Q: What does RPBE give for MnS2 (Pnnm) (+4.5% biaxial strain in the (001) plane, other dimensions held)?
A: The maximum local spin moment is 1.726 μ_B.
Experimentally, unstrained MnS2 (Pa-3) has an ordered moment of 5 μB (for Mn, 4.2 K).

Q: What does r²SCAN give for orthorhombic Ni2BiVO6 (No. 63)?
A: The maximum local spin moment is 1.660 μ_B.

Task: estimate the PBE+U result for Sr2Mg9Gd2Au7 (P-4m2).
Answer: maximum local spin moment 7.020 μ_B

Q: What does HSE06 give for VOCl (P2/c)?
A: The maximum local spin moment is 1.794 μ_B.
In experiments on VOCl (P2/c), the ordered moment is 1.3 μB (monoclinic low-temperature phase, P112/n, for V, 2 K, neutron powder diffraction).

Task: estimate the WC result for rhombohedral GdInN2 (No. 166) (+3% biaxial strain parallel to (0001)).
Answer: maximum local spin moment 6.900 μ_B

Task: estimate the vdW-DF2 result for orthorhombic Sr3Ni2O5 (No. 71) (-1.2% biaxial strain parallel to (100)).
Answer: maximum local spin moment 0.370 μ_B, total energy per atom referenced to zero strain 3.093 meV/atom and average in-plane stress (tensile positive) -3.193 GPa

Task: estimate the PBEsol result for hexagonal K6MnSe4 (No. 186) (opposite spins on successive (0001) layers).
Answer: maximum local spin moment 4.146 μ_B and total energy relative to the ferromagnetically initialized calculation -3.12 meV per Mn atom

Q: What does PBE+U give for BaYCrO4 (Pnma)?
A: The maximum local spin moment is 2.860 μ_B.

Task: estimate the PBE result for cubic V3Re2C (No. 213).
Answer: maximum local spin moment 0.000 μ_B

Q: What does PBE give for LaFeRhGe4 (Pnma)?
A: The maximum local spin moment is 0.890 μ_B.

Q: What does PBE give for V2IrC2 (Cmcm)?
A: The maximum local spin moment is 0.000 μ_B.

Task: estimate the HSE06 result for monoclinic Ba2SbVO6 (No. 6) (remark: doubtful: the k-mesh, or the interpolation on it, may be too coarse).
Answer: maximum local spin moment 0.515 μ_B

Task: estimate the PBEsol result for orthorhombic HfWTi2O8 (No. 44) (under uniaxial strain of -2.4% in the [010] direction).
Answer: maximum local spin moment 0.465 μ_B, total energy per atom referenced to zero strain 7.664 meV/atom and tension-positive uniaxial stress -8.971 GPa

Task: estimate the PBE+U result for monoclinic CoNiZn8O10 (No. 8).
Answer: maximum local spin moment 2.700 μ_B

Task: estimate the PBE+U result for cubic LiMn3Ni4O12 (No. 204).
Answer: maximum local spin moment 3.870 μ_B

Q: What does LDA give for rhombohedral CuCrS2 (No. 160)?
A: The maximum local spin moment is 2.758 μ_B.
In the lab, it shows an ordered moment of 2.37 μB (for Cr, by neutron diffraction).